DFT results

AgPt7 (#225), lattice parameters set to Pt7Ni values by WC (remark: doubtful) → density of states within about 0.2 eV of the Fermi level 1.274 states/eV per atom
Al4In2P3Sb3 (#156) by DFT (PBEsol) (remark: without LO-TO splitting) → highest zone-center phonon 437 cm-1
ordered Ta2Ge0.5Si0.5 (#97) by r2SCAN+rVV10 → formation energy -0.47 eV/atom
Zn2BeSe2Te (#156) by DFT (PBEsol) → volume 22.3 Å³/atom
ordered Mo0.25W0.75N (#38) by PET-OMAD-S (machine-learned potential) → volume 10.1 Å³/atom
Mo3N (P6322) by DFT (r2SCAN) → density of states within about 0.2 eV of the Fermi level 0.646 states/eV per atom
Zr2Cu (#12), P = 7.5 GPa by optB86b-vdW → calculated band gap 0.00 eV [experiment: Zr2Cu (I4/mmm) at ambient pressure: band gap = 0 eV (a metal, no gap)]
Ni2CoIrSi2 (#99), lattice parameters set to IrPdNi2Si2 values by hybrid DFT (HSE06) (remark: doubtful: the run may have ended in a false, metastable or unconverged electronic or spin state) → lowest optical phonon at the zone centre (negative if imaginary) -477.1 cm⁻¹
LuSr2PO6 (#225) by MS0 → electron effective mass 0.78 m_e
Sc4CS3 (#139) by DFT (PBEsol) → formation energy -1.69 eV/atom
KFrI2 (#166), ε_biax = -3% in the (0001) plane by DFT (r2SCAN) → volume 51.4 Å³/atom
trigonal Se (P3121), -1% biaxial strain in the (0001) plane by DFT (LDA) (remark: doubtful: it relaxed to a cell whose proportions differ from the given one's by over 8%) → volume 22.5 Å³/atom [experiment: unstrained Se (P3221): volume = 27.10 Å³/atom (diffraction)]
CuAu-ordered In0.5Ga0.5P, -0.5% strain applied along the [001] axis by DFT (r2SCAN) → energy relative to the unstrained cell 0.151 meV/atom, uniaxial stress, positive in tension -0.395 GPa
VRh (Cmmm), +1.5% biaxial strain in the (100) plane by HISS → calculated band gap 0.00 eV
Ga2In2BSb5 (#119) by MACE-MPA-0 (machine-learned potential) → bulk modulus 49 GPa
Zn2CdCu3O6 (#156) by AM05+U → density of states within about 0.4 eV of the Fermi level 0.409 states/eV per atom, spin polarisation near the Fermi level -56.84 %